DFT results

crystal & space group & functional & result & measured \\
\hline
Li$_2$Be$_2$SiTe$_5$ & #44 & r2SCAN & magnetic moment 0.00 μB/atom & - \\
Ruddlesden-Popper Sr$_2$TiO$_4$ & - & r²SCAN with independent particles and HSE06's gap & electronic permittivity by independent particles 4.21; Abbe number 24.1; absorption coefficient at 589 nm 0.00 per μm & electronic permittivity 4.5 (powder, infrared reflectivity fit) \\
ZrVO$_3$(PO$_4$) & #198 & r2SCAN & theoretical least direct gap 3.54 eV & - \\
SrNiSn$_3$ & #107 & phonons alone in r²SCAN, at 300 K & mean free path of electrons at 300 K in r2SCAN 10.2 nm & - \\
Zr$_3$TcH$_8$ & #221 & linear response in PBEsol & electron-phonon coupling λ 0.40 & - \\
NdOBr & P4/nmm & r²SCAN+D4 & exfoliation energy 15.9 meV/Å²; exfoliation energy without the dispersion term 5.6 meV/Å² & - \\
Li$_3$NbS$_4$ & #215 & r2SCAN & formation energy -1.30 eV/atom & - \\
Zn$_2$Si$_2$O$_3$(BO$_3$)$_2$ & #81 & HSE06 & theoretical band gap 5.47 eV & - \\